AgC2N3 in Cmcm
functional: LAK
remark: doubtful
hole mass (harmonic mean over directions): 1.118 m_e

monoclinic TaWMo2S8 in Cm
functional: r²SCAN+D3(BJ)
volume: 18 Å³/atom

monoclinic C6H4S4 in P21/c, external pressure of 4.5 GPa
functional: r²SCAN+D3(BJ)-ATM
volume: 11 Å³/atom
experimental value: C6H4S4 (P21/c) at ambient pressure: volume = 13.96 Å³/atom (150 K, diffraction)

BaCuSO in Pmmm, +0.75% uniaxial strain along [001]
functional: r²SCAN
density of states within about 0.2 eV of the Fermi level: 0.376 states/eV per atom
mean Fermi velocity: 4.585 10⁵ m/s

orthorhombic Fe2Rh5Si in Pbam
functional: r²SCAN
lattice constant a: 5.212 Å
lattice constant b: 10.06 Å
lattice constant c: 4.057 Å
density: 10.21 g/cm³
mean distance to the nearest neighbour: 2.471 Å

tetragonal K2BaTa2O7 in I4/mmm
functional: GGA-PBEsol
calculated smallest direct gap: 2.394 eV

monoclinic NiTaF6 in C2/m
functional: r²SCAN+rVV10
volume: 13 Å³/atom

C17H15NO4 in P1, at 6 GPa
functional: HSE06+D3
calculated band gap: 3.1 eV

orthorhombic CdPb3SSe3 in Imm2, Imm2 chemical order, 50% hetero-pairs
functional: MS2
electron effective mass: 0.29 m_e

Mg2TiAl in P4/mmm
functional: WC
volume: 18 Å³/atom

orthorhombic Ti5VSn2O2 in Amm2
functional: r²SCAN
longest distance from O to its first shell of neighbours: 2.100 Å

trigonal Ba3As2S8 in P-3m1, +1.5% biaxial strain parallel to (0001)
functional: DD-r²SCANH
calculated band gap: 2.8 eV